We ran DFT (LDA) on ordered Mg0.5Zn0.5O (P3m1) ((0001) in-plane biaxial strain of -2%) and found that its electron band mass is 0.29 m0.
When CdGa2S4 (Fd-3m) is calculated with DFT-PBEsol, the hole eff. mass (directional harmonic avg.) is 0.672 m0. Experimentally, CdGa2S4 (I-4) has a hole mass of 0.59 m_e (single crystal, 10 K, analysis of measured exciton spectra).
We ran HSE06@PBE on h-BN (P63/mmc) (-1.6% uniaxial strain along [11-20]) (remark: doubtful: the cell may not be fully relaxed) and found that its computed bandgap energy is 4.84 eV. In experiments on unstrained BN (hexagonal, P63/mmc), the band gap is 6.4 eV (approximate).
When WReTe4 (P-6m2) (external pressure of 0.5 GPa) is calculated with rVV10, the N(E) within ~0.2 eV of E_F is 0.539 states/eV per atom, the spin polarization P close to the Fermi level is 24.72 % and the max. atomic spin moment m_s is 0.426 Bohr magnetons.
We ran SevenNet-l3i5 (machine-learned potential) on Ni4AgCuSn2 (P4/mmm) (remark: doubtful: it relaxed to a cell whose proportions differ from the given one's by over 8%) and found that its enthalpy of formation is -0.12 eV per atom.
When ordered Zr0.5Hf0.5N (Pmmn) (-2.25% axial strain in the [010] direction) is calculated with DFT (LDA), the N(E) within ~0.2 eV of E_F is 0.247 states/eV per atom.
We ran DFT (LDA) on Mo2Sn2S5Se3 (Cm) and found that its volume is 21.2 Å³ per atom.
We ran DFT-PBEsol on Mn2AlAs3 (P-6m2) (external pressure of 6 GPa) (remark: doubtful: the run may have ended in a false, metastable or unconverged electronic or spin state) and found that its lattice constant a is 3.671 Å, its c is 7.951 Å, its theoretical density is 6.470 g/cc, its mean NN distance is 2.463 Å, its minimum first-shell distance around Mn is 2.424 Å and its longest center-to-vertex distance in the Mn coordination polyhedron is 2.695 Å.